## Mn3 Nb4 O13 [Cm]
r2SCAN meta-GGA results
maximum site-projected spin moment: 4.470 Bohr magnetons

## Gd2 Ge4 Lu1 Ru4 [Immm]
PBE+U results
maximum site-projected spin moment: 6.940 Bohr magnetons

## Ca1 Fe4 Mg1 O8 [R3m]
PBE+U results
maximum site-projected spin moment: 4.103 Bohr magnetons

## Li1 Mn2 Na1 O4 [Pmm2]
rSCAN results
maximum site-projected spin moment: 3.703 Bohr magnetons

## Ca3 Mn1 Nb2 O9 [P-3m1]
r2SCAN meta-GGA results
maximum site-projected spin moment: 4.440 Bohr magnetons

## Cu3 F7 Na1 [C2/c], (010)-plane biaxial strain: -3%
DFT (PBE) results
remark: doubtful
maximum site-projected spin moment: 0.667 Bohr magnetons
strain energy: 10.36 meV atom⁻¹
mean in-plane stress σ<sub>∥</sub> (positive = tensile): -4.130 GPa

## Mn1 Na1 O2 [P-1], (001)-plane biaxial strain: -3%
DFT (PBE) results
maximum site-projected spin moment: 3.395 Bohr magnetons
measured: unstrained Mn1 Na1 O2 (P-1): ordered moment = 2.92 μB (for Mn, neutron powder diffraction)

## Fe1 Na1 O2 [C2/m], (100)-plane biaxial strain: +0.5%
SCAN results
maximum site-projected spin moment: 4.087 Bohr magnetons
measured: unstrained Fe1 Na1 O2 (β, Pna21): ordered moment = 4.2 μB (for Fe, 290 K)

## Cr1 Sn1 Te3, free-standing 2D crystal
PW91 results
maximum site-projected spin moment: 3.470 Bohr magnetons

## Nb1 O8 Ti3 [C2/m]
revTPSS results
maximum site-projected spin moment: 0.214 Bohr magnetons

## Mn1 Nb2 O6 [P4<sub>2</sub>/mnm], uniaxial strain ∥ [110]: +1.6%
DFT (PBEsol) results
maximum site-projected spin moment: 3.864 Bohr magnetons
strain energy: 2.544 meV atom⁻¹
uniaxial stress (+ tensile, − compressive): 4.521 GPa

## Ag1 F6 Hg1 V1 [P-31c]
r2SCAN meta-GGA results
maximum site-projected spin moment: 1.840 Bohr magnetons